DFT results

We ran revTPSS on cubic KNaTaNbO6 (F-43m, #216) and found that its volume is 13 Å³/atom.
We ran DFT-PBE on L12 Ni3Pt (Pm-3m) and found that its volume is 12 Å³/atom.
When Pd (Im-3m) is calculated with PW91, the volume is 15 Å³/atom. When Pd (Fm-3m) is measured, the volume is 14.75 Å³/atom (diffraction).
We ran PET-MAD-S 1.6 (machine-learned potential) on hexagonal PbGe2C (P-6m2, #187) and found that its volume is 21 Å³/atom.
When rhombohedral LaNbN2Cl2 (R3m, #160) is calculated with PBE+D3(BJ), the volume is 19 Å³/atom.
When half-Heusler lanthanum platinum bismuthide is calculated with DFT (LDA), the volume is 27 Å³/atom.
When MgZn3Se4 (Pm-3m) is calculated with PET-OMat-S (machine-learned potential), the volume is 20 Å³/atom.
When TiO2-II (Pbcn) is calculated with MACE-MPA-0 (machine-learned potential), the volume is 11 Å³/atom. Experiment gives TiO2 (P42/mnm) a volume of 10.41 Å³/atom (diffraction).